Simulation summary

Compound & Space group & Case & experimental value & Method & Remark & Result \\
\hline
Hf36Cl & P-3m1 & no spin & - & DFT (r2SCAN) & - & volumetric mass density 13.04 g/cm3; cohesive energy 6.25 eV atom⁻¹; density of states at the Fermi energy 0.63 per eV per atom \\
scheelite-type PbWO4 & I41/a & - & - & r2SCAN (on a learned potential's structures, which DFT didn't relax again where its forces were small, with any size correction from that potential's own relaxations) & - & Em (Cu_i, lowest-barrier path) 0.469 eV \\
ordered Sb2Te1.5Se1.5 & Pmc21 & - & - & r2SCAN+rVV10 & - & shear elastic modulus 9 GPa; modulus of elasticity in tension 25 GPa \\
BaMn2Si2O7 & C2/c & neutral Mn vacancy, Mn-rich & - & r2SCAN+U & - & defect formation energy 3.80 eV \\
B1 PbSe & - & - & - & DFT (r2SCAN) & - & net spin moment 0.00 μB per atom \\
Ca2RuO4 & Pbca & - & - & hybrid DFT (HSE06) & - & calculated Eg (direct) 1.29 eV \\
Gd3YO6 & Ia-3 & ion: Cu, by: interstitial, directions: 1 & - & r2SCAN (on a learned potential's structures, which DFT didn't relax again where its forces were small, with any size correction from that potential's own relaxations) & - & Em (Cu_i, lowest-barrier path) 0.986 eV \\
Y6Bi17TiO36 & P1 & (1-10) surface & - & DFT (r2SCAN) & perhaps lowered by a distortion & surface energy 0.54 J/m² \\
Ba24Sn7RuO40 & C2 & - & - & DFT (r2SCAN) & - & ΔHf -2.52 eV atom⁻¹ \\
CaAu2 & Imma & compare: elements & volume 21.88 Å³/atom (diffraction) & DFT (PBEsol) & - & volume V from the PBE functional revised for solids (PBEsol) 21.75 Å³/atom; E_form at the PBEsol level -0.679 eV atom⁻¹ \\
Cs3ZnBr5 & I4/mcm & - & - & r2SCAN+rVV10 & - & hole polaron level above the VBM 1.94 eV; self-trapping energy for holes 0.61 eV \\
BaTe3 & P-421m & - & - & DFT (r2SCAN) & - & atomic volume 36.2 Å³/atom \\